| formula | symmetry | system | functional | remark | result | lab value |
|---|---|---|---|---|---|---|
| ZrTiTe4 | P2/m, #10 | substitutional Ga on the Ti site (Ga_Ti), site fraction 1/4 | MS-PBEl | - | electronic DOS in a window of about ±0.4 eV centered on the Fermi energy 0.376 states/eV per atom | - |
| Hf2Ti2Al3 | Cmmm, #65 | neutral Al-site vacancy (V_Al), 28-atom supercell | mBEEF | - | electronic DOS in a window of about ±0.4 eV centered on the Fermi energy 0.645 states/eV per atom | - |
| Hf6PtIn2 | P-62m, #189 | - | optB88-vdW | - | electronic DOS in a window of about ±0.4 eV centered on the Fermi energy 0.981 states/eV per atom | - |
| Zr6TiBi2 | P31m | - | SCAN+rVV10 | - | electronic DOS in a window of about ±0.4 eV centered on the Fermi energy 0.772 states/eV per atom | - |
| Sc3ZnO | P63/m, #176 | substitutional F on the O site (F_O), site fraction 1/6 | PBEsol | - | electronic DOS in a window of about ±0.4 eV centered on the Fermi energy 0.918 states/eV per atom | - |
| TiMoAl4 | I-4m2, #119 | neutral Al-site vacancy (V_Al) (next to 8 Al and 4 Ti), 48-atom supercell | r2SCAN | - | electronic DOS in a window of about ±0.4 eV centered on the Fermi energy 0.576 states/eV per atom | - |
| Ba3Sc2O7 | I4/mmm | neutral Ba vacancy (9-fold site), 60-atom cell | AM05 | doubtful: a missing or small moment may come from starting with too little spin, or none | electronic DOS in a window of about ±0.4 eV centered on the Fermi energy 1.014 states/eV per atom | - |
| Ca2LaAlN | Cmmm | - | HSE06 | - | electronic DOS in a window of about ±0.4 eV centered on the Fermi energy 0.578 states/eV per atom | - |
| SrRh6Ge3Si | P-6m2 | neutral C interstitial, 33-atom cell | PBEsol | - | electronic DOS in a window of about ±0.4 eV centered on the Fermi energy 0.384 states/eV per atom | - |
| La5YAs6 | C2/m, #12 | neutral As-site vacancy (V_As) (site 2 of 2), 36-atom supercell | r2SCAN | - | electronic DOS in a window of about ±0.4 eV centered on the Fermi energy 0.246 states/eV per atom | - |
| Ti4Ga5Sn | P4/m | - | PBEsol | - | electronic DOS in a window of about ±0.4 eV centered on the Fermi energy 0.538 states/eV per atom | - |
| A15 Mo3Pt | - | substitutional As on the Pt site (As_Pt), site fraction 1/8 | SCAN+rVV10 | - | electronic DOS in a window of about ±0.4 eV centered on the Fermi energy 0.880 states/eV per atom | - |
| KLaFe2O6 | P4/mmm, #123 | neutral La on the K site (La_K), 40-atom supercell | WC | - | electronic DOS in a window of about ±0.4 eV centered on the Fermi energy 0.316 states/eV per atom; near-EF spin polarization -41.39 %; max. atomic spin moment ms 2.842 μ_B | - |
| Rh6SnSb | Fm-3m, #225 | - | TM | - | electronic DOS in a window of about ±0.4 eV centered on the Fermi energy 0.949 states/eV per atom | - |
| Rh3CuZn2 | Cmmm, #65 | - | HISS | - | electronic DOS in a window of about ±0.4 eV centered on the Fermi energy 0.495 states/eV per atom | - |
| Au4Sn3Sb | Pmm2, #25 | - | HSE06 | - | electronic DOS in a window of about ±0.4 eV centered on the Fermi energy 0.360 states/eV per atom | - |
| Ag6Al | R-3, #148 | - | rVV10 | - | electronic DOS in a window of about ±0.4 eV centered on the Fermi energy 0.281 states/eV per atom | - |
| Mg6FePd5In2 | P1, #1 | short dopant–dopant distance | SOGGA | - | electronic DOS in a window of about ±0.4 eV centered on the Fermi energy 0.445 states/eV per atom; near-EF spin polarization -17.57 %; cell spin magnetic moment 3.848 μ_B; max. atomic spin moment ms 2.215 μ_B | - |
| ScTiIrCo | F-43m, #216 | - | PBEsol | - | electronic DOS in a window of about ±0.4 eV centered on the Fermi energy 0.682 states/eV per atom; near-EF spin polarization 18.34 %; max. atomic spin moment ms 0.981 μ_B | - |
| Cd2SnGeAs4 | P-42m, #111 | - | WC | - | electronic DOS in a window of about ±0.4 eV centered on the Fermi energy 0.198 states/eV per atom | - |
| TaNb2WP4 | Pmm2, #25 | neutral interstitial N (N_i), 32-atom supercell | r2SCAN | doubtful: the average over energy may be far from the value at the Fermi level itself, and can even change the other way | electronic DOS in a window of about ±0.4 eV centered on the Fermi energy 0.319 states/eV per atom | - |
| Nb2WAlC2 | P63mc, #186 | neutral C-site vacancy (V_C) (next to 3 Nb and 3 W), 48-atom supercell | r2SCAN+SOC | - | electronic DOS in a window of about ±0.4 eV centered on the Fermi energy 0.358 states/eV per atom | - |
| V3W | Fm-3m, #225 | neutral vanadium-site vacancy (v_V) (next to 4 V and 4 W), 32-atom supercell | r2SCAN | - | electronic DOS in a window of about ±0.4 eV centered on the Fermi energy 1.248 states/eV per atom | - |
| V5Mn6Si | Cmmm, #65 | - | r2SCAN | doubtful | electronic DOS in a window of about ±0.4 eV centered on the Fermi energy 0.427 states/eV per atom; near-EF spin polarization 39.53 %; max. atomic spin moment ms 2.892 μ_B | - |
| Zr4GaC3 | P63/mmc, #194 | neutral Ga on the Zr site (Ga_Zr) (6-fold site), 48-atom supercell | HISS | - | electronic DOS in a window of about ±0.4 eV centered on the Fermi energy 0.173 states/eV per atom | - |
| SrPt2In2 | P21/m, #11 | substitutional La on the Sr site (La_Sr), 25% La doping | LDA | - | electronic DOS in a window of about ±0.4 eV centered on the Fermi energy 0.500 states/eV per atom | - |
| Ti3AuC | Pm-3m, #221 | - | HISS | - | electronic DOS in a window of about ±0.4 eV centered on the Fermi energy 0.271 states/eV per atom | - |
| MgV2O4 | I41/amd, #141 | - | TASK | - | electronic DOS in a window of about ±0.4 eV centered on the Fermi energy 0.561 states/eV per atom; max. atomic spin moment ms 1.902 μ_B | ordered moment 0.7 μB (for V, neutron diffraction) |
| Ag5Se | P-62m, #189 | - | HSE12s | - | electronic DOS in a window of about ±0.4 eV centered on the Fermi energy 0.183 states/eV per atom | - |
| Hf3Zr13W2P18 | P1, #1 | pair in the middle configuration | PBEsol | - | electronic DOS in a window of about ±0.4 eV centered on the Fermi energy 0.478 states/eV per atom | - |
| TiTaAl4 | Cmcm, #63 | substitutional Sc on the Ti site (Sc_Ti), site fraction 1/6 | PBEsol | - | electronic DOS in a window of about ±0.4 eV centered on the Fermi energy 0.424 states/eV per atom | - |
| La3Pd4Zn4 | C2/m, #12 | - | r2SCAN+SOC | - | electronic DOS in a window of about ±0.4 eV centered on the Fermi energy 0.520 states/eV per atom | - |